Calculated properties

We ran PBE on monoclinic In₂Cd₃GeO₈ [Cm, #8] (-1% [100] uniaxial strain) and found that its calculated band-gap energy is 0.39 eV.
We ran PBEsol on fluorite PrO₂ [Fm-3m, #225] (under 12 GPa) and found that its calculated band-gap energy is 0.00 eV. In the lab, PrO2 (Fm-3m) at ambient pressure shows an optical gap of 2.0 eV (from O 2p to Pr 4f states, at an unstated temperature, by diffuse reflectance).
We ran r²SCANh on rhombohedral Al₃InZn₂O₈ [R-3m, #166] and found that its calculated band-gap energy is 4.34 eV.
When a sheet of WSeTe (+1.5% biaxial strain in its plane) is calculated with r²SCAN, the calculated band-gap energy is 1.25 eV.
We ran PBEsol on tetragonal TiPbO₃ (+1.2% [001] uniaxial strain) (remark: doubtful: it relaxed to a cell whose proportions differ from the given one's by over 8%) and found that its calculated band-gap energy is 1.65 eV.
When hexagonal TlScS₂ [P6₃/mmc, #194] (under biaxial strain of +1% in the (10-10) plane) is calculated with LDA, the calculated band-gap energy is 0.66 eV. When unstrained TlScS2 (P63/mmc) is measured, the band gap is 1.51 eV (optical).
When cubic InB₃P₄ [P-43m, #215] is calculated with SCAN, the calculated band-gap energy is 0.22 eV.
When trigonal Zn₃Cd₂Mg₃O₈ [P3m1, #156] (+3% [1-100] uniaxial strain) is calculated with r²SCAN, the calculated band-gap energy is 1.04 eV.
We ran MS2 on orthorhombic BiCuSeCl₂ [Cmcm, #63] and found that its calculated band-gap energy is 0.82 eV. Experiment gives BiCuSeCl2 (Pnma) a band gap of 1.33 eV (powder, 300 K, diffuse reflectance).
When orthorhombic SnO [Pmn2₁, #31] (under 1 GPa) is calculated with HSE06, the calculated band-gap energy is 2.07 eV. Measurements on SnO (P4/nmm) at ambient pressure find a band gap of 0.7 eV.
When orthorhombic AlAg [Cmmm, #65] is calculated with r²SCAN, the calculated band-gap energy is 0.00 eV.
When wurtzite AlP [P63mc] (on the lattice of GaP) is calculated with HSE06@PBE, the calculated band-gap energy is 2.70 eV. As measured, unstrained AlP (F-43m) has a band gap of 2.5 eV.
When monoclinic Hf₃SnO₈ [C2/m, #12] (lattice fixed to that of SnGe₃O₈) is calculated with HSE06@PBE (remark: doubtful: the cells may differ in a second way, such as a distortion that only some of them made, so their differences needn't come from the stated change), the calculated band-gap energy is 5.58 eV.
When monoclinic GaCuSSe [Cc, #9] (under biaxial strain of +2.4% in the (100) plane) is calculated with B3LYP, the calculated band-gap energy is 1.54 eV. When unstrained GaCuSSe (I-42d) is measured, the optical gap is 1.92 eV (temperature not clearly stated, probably 77 K, absorption).
We ran PBEsol on tetragonal PbTlClI₂ [P4/mmm, #123] and found that its calculated band-gap energy is 1.07 eV.
We ran PBE+D3(BJ) on trigonal Sn₄S₃Se₃Te₂ [P3m1, #156] (lattice fixed to that of Mo₄S₃Se₃Te₂) and found that its calculated band-gap energy is 0.00 eV.
When orthorhombic Al₂TiLa₃O₉ [Cmmm, #65] is calculated with WC, the calculated band-gap energy is 0.00 eV.
When monoclinic In₂Zn₃Si₃N₈ [Pm, #6] is calculated with HSE06@PBE, the calculated band-gap energy is 2.00 eV.
When rutile TiO2 [P42/mnm] is calculated with PBE0, the calculated band-gap energy is 4.08 eV. Experimentally, it has a band gap of 3.0 eV (rutile, direct).
We ran WC on monoclinic Al₃Cu [C2/m, #12] and found that its calculated band-gap energy is 0.00 eV.
When a two-dimensional structure of BiSbTe₃ (under an in-plane biaxial strain of +1.5%) is calculated with HSE06@PBE, the calculated band-gap energy is 1.08 eV.
We ran PBE+D3(BJ) on trigonal Ga₂In₂SSe₃ [P3m1, #156] (-2% [11-20] uniaxial strain) and found that its calculated band-gap energy is 0.56 eV.
We ran HSE06 on hexagonal AlS [P6₃mc, #186] (lattice fixed to that of GaS) and found that its calculated band-gap energy is 1.97 eV.
When CaAg5 [P6/mmm] is calculated with AM05, the calculated band-gap energy is 0.00 eV.
We ran HSE06@PBE on a sheet of In2GaSe3 and found that its calculated band-gap energy is 2.43 eV.
When rhombohedral Pd₄Pt [R-3m, #166] (+2% [0001] uniaxial strain) is calculated with PBEsol, the calculated band-gap energy is 0.00 eV.
We ran HSE06@PBE on NaAgCl2 [Amm2] and found that its calculated band-gap energy is 3.11 eV.
We ran B3PW91 on half-Heusler ZnLiAs [F-43m, #216] and found that its calculated band-gap energy is 1.56 eV. In the lab, it shows a band gap of 1.51 eV.
When InSbSe3 [R3m] (+0.75% biaxial strain in the (0001) plane) is calculated with LDA, the calculated band-gap energy is 0.31 eV. When unstrained InSbSe3 (α, orthorhombic) is measured, the band gap is 1.1 eV.
When orthorhombic Ru₂AsS [Pmm2, #25] (under 15 GPa) is calculated with PBEsol+SOC, the calculated band-gap energy is 0.00 eV.
We ran PBEsol on monoclinic Al₃InO₆ [Cm, #8] and found that its calculated band-gap energy is 2.39 eV.
We ran PBEsol on tetragonal Sn₂Pd₂Li [P4/nmm, #129] and found that its calculated band-gap energy is 0.00 eV.